First-principles data

## trigonal Cs₄Fe₂O₅ (#150)
r²SCAN+rVV10 results
atomic volume: 21.7 Å^3/atom

## Nb5Pt6Sn6 (Cm)
PBE results
atomic volume: 21.7 Å^3/atom

## trigonal MnS₅Zn₄ (#156)
r2SCAN results
atomic volume: 19.9 Å^3/atom

## Ba2PtO2 (I4/mmm)
HSE06 results
atomic volume: 20.2 Å^3/atom

## cubic double perovskite CaO₆Sr₂W
r2SCAN results
atomic volume: 14.1 Å^3/atom
experimental value: CaO6Sr2W (P21/c): volume = 13.84 Å³/atom (293 K, diffraction)

## rhombohedral Cl₃InV (#148)
r²SCAN+U+rVV10 results
atomic volume: 26.8 Å^3/atom

## orthorhombic B₆ScTiV₂ (#38)
r2SCAN results
atomic volume: 9.1 Å^3/atom

## monoclinic Li₃S₄ScZn (#6)
PBEsol results
atomic volume: 17.8 Å^3/atom